mBEEF gives tetragonal CsRbCaCl2Br2 (I4mm) a volume of 37.9 Å3/atom.

rSCAN gives 3R-AgInO2 (-3% uniaxial strain along [11-20]) a volume of 14.5 Å3/atom. As measured, unstrained AgInO2 (R-3m) has a volume of 14.63 Å³/atom (diffraction).

r2SCAN gives cubic Hf-Pt-Ni-Zn compound HfPtNiZn (F-43m) a volume of 15.1 Å3/atom.

r2SCAN predicts that tetragonal magnesium cadmium nitride (Mg2CdN2) (I4/mmm) has a volume of 12.9 Å3/atom.

optB88-vdW gives trigonal Sr-Mg-Ag-Zn compound SrMgAg2Zn2 (P-3m1) a volume of 21.8 Å3/atom.

r2SCAN gives orthorhombic Li5NBr2 (Immm) a volume of 17.2 Å3/atom.

PBEsol gives orthorhombic RbSi2N2I3 (Pmmn) a volume of 24.3 Å3/atom.

HSE06 gives SrPdCuGe2 (I-4m2) a volume of 19.4 Å3/atom.

PET-OMat-S (machine-learned potential) gives Heusler ScCu2In (Fm-3m) a volume of 16.5 Å3/atom. Experiment gives it a volume of 16.09 Å³/atom (diffraction).

r2SCAN predicts that tetragonal Cu-Pd compound CuPd2 (I4/mmm) has a volume of 13.9 Å3/atom.

r2SCAN gives PtAg (P-6m2) a volume of 16.1 Å3/atom.

MS2 gives RhHf (Pm-3m) a volume of 17.0 Å3/atom. Measurements on RhHf (Pm-3m) find a volume of 16.80 Å³/atom (diffraction).

HSE06 predicts that rhombohedral Sc-Pd-In compound Sc2Pd3In2 (R-3m) has a volume of 19.2 Å3/atom.

SCAN gives tetragonal AgAlSiSe4 (I-4) a volume of 25.2 Å3/atom.

PBEsol predicts that orthorhombic Nb-Ti-Mo compound NbTi2Mo3 (Amm2) has a volume of 15.7 Å3/atom.

PBEsol predicts that monoclinic Bi2GaO4F (C2/m) has a volume of 12.9 Å3/atom.

r2SCAN gives cubic rhodium platinum silicide (RhPtSi) (F-43m) a volume of 14.8 Å3/atom.

WC predicts that trigonal Sr-Ca-Ag-Ga compound SrCaAg2Ga2 (P-3m1) has a volume of 23.2 Å3/atom.

r2SCAN+D4 gives Zn2SSe (I-42d) a volume of 20.8 Å3/atom.

HISS+SOC gives monoclinic indium gallium aluminum arsenide (InGa3Al2As6) (Cm) a volume of 23.4 Å3/atom.

r2SCAN predicts that tetragonal Mg-Fe-Pt compound MgFePt2 (P4/mmm) has a volume of 14.7 Å3/atom.

PET-OMAD-S (machine-learned potential) gives α-Zn2V2O7 (+2% biaxial strain in the (001) plane) a volume of 13.6 Å3/atom. In experiments on unstrained Zn2V2O7 (C2/m), the volume is 12.71 Å³/atom (diffraction).

PET-OMat-S (machine-learned potential) gives InAlGa2P3As (Pm) a volume of 22.9 Å3/atom.

r2SCAN predicts that monoclinic Zn6S2Te3Se (Cm) has a volume of 24.5 Å3/atom.